First-principles data

compound	symmetry	system	observed	functional	remark	volume per atom [Å³ per atom]
Cu2SSe	P3m1	-	-	rev-vdW-DF2	-	18.4
WZ AlAs	-	-	AlAs (F-43m): volume = 22.67 Å³/atom (diffraction)	GGA-PBE	-	23.5
Pd	-	at a pressure of 5 GPa	Pd (Fm-3m) at ambient pressure: volume = 14.71 Å³/atom (diffraction)	MEAM (force field)	-	14.4
Ga₂AlPAs₂	Cm	-	-	GGA-PBEsol	-	21.9
Mg₂Si	Fm3̄m	-	volume = 21.34 Å³/atom (diffraction)	GGA-PBE	-	21.4
Ge₅Si	Imm2	+0.5% biaxial strain parallel to (001)	-	optB88-vdW	-	23.7
delta-Al₃Pd₂	P3̄m1	-	-	GGA-PBE	-	16.3
BiSb₃STe₅	R3m	-	-	PBE+D3(BJ)	-	30.4
Pd₂GeIn	C222	at a pressure of 5 GPa	-	r²SCAN	-	16.7
BPS₄	I222	-	volume = 22.15 Å³/atom (diffraction)	PBEsol+D3	-	20.2
Rb₃HoV₂O₈	P3̄m1	-	-	PBE+U	-	18.3
Co3Pd2Ge2Si3	Cmmm	at 2 GPa	-	GGA-PBEsol	-	12.9
ordered Hf₀.₅Zr₀.₅O₂	Pc	at a pressure of 2.5 GPa	-	GGA-PBEsol	-	11.3
Zr3GeO8	Pmmm	-	Zr3GeO8 (I-42m): volume = 10.91 Å³/atom (diffraction)	rigid-ion Morse (force field)	-	12.0
K₂WO₄	C2/m	at a pressure of 12 GPa	K2WO4 (C2/m) at ambient pressure: volume = 18.36 Å³/atom (diffraction)	GGA-PBEsol	-	14.2
Li2NbBiO6	R3	+1.2% biaxial strain in the (0001) plane	-	MACE-MPA-0 (machine-learned potential)	-	12.7
CeO₂	P4₂/mnm	-	CeO2 (Fm-3m): volume = 13.20 Å³/atom (diffraction)	CHGNet 0.3.0 (machine-learned potential)	-	16.0
Ga4P3As	Amm2	-	-	MACE-MPA-0 (machine-learned potential)	-	21.5
HfPd₃	R3̄m	-	HfPd3 (P63/mmc): volume = 15.57 Å³/atom (diffraction)	r²SCAN	-	15.8
IrMn	P4/mmm	-	volume = 13.53 Å³/atom (diffraction)	GGA-PBE	not the ground state	12.9
NbRu₂IrO₈	Imm2	at a pressure of 5 GPa	-	MACE-MPA-0 (machine-learned potential)	-	11.1
anti-NiAs-type NbN	-	+2% biaxial strain parallel to (0001)	unstrained NbN (P63/mmc): volume = 10.55 Å³/atom (diffraction)	r²SCAN	-	11.0
simple cubic Sb	-	-	volume = 31.55 Å³/atom (diffraction)	WC	-	29.0
PtNi3Pb2Si2	Pm	-	-	GGA-PBE	-	16.6
YAgTi2O6	I-42m	-	-	r²SCAN	-	11.2
FePtNi6	P4/mmm	-0.75% uniaxial strain along [001]	-	SevenNet-0 (machine-learned potential)	-	11.5
ordered AlP₀.₅Sb₀.₅	P3m1	-	-	PET-OMAD-S+D3(BJ) (machine-learned potential)	-	23.7
SnSiO4	P-6m2	-	-	MACE-MPA-0 (machine-learned potential)	-	22.9
Nb7Co6	R-3m	+1% uniaxial strain along [0001]	-	GGA-PBEsol	-	13.9
W₂Ag	Fmmm	-	-	GGA-PBEsol	-	16.0
Ni₂InSb₃O₈	Ama2	-	-	PBE+U	-	15.8
PtNi₃SiGe₃	Pm	-	-	vdW-DF2	-	16.1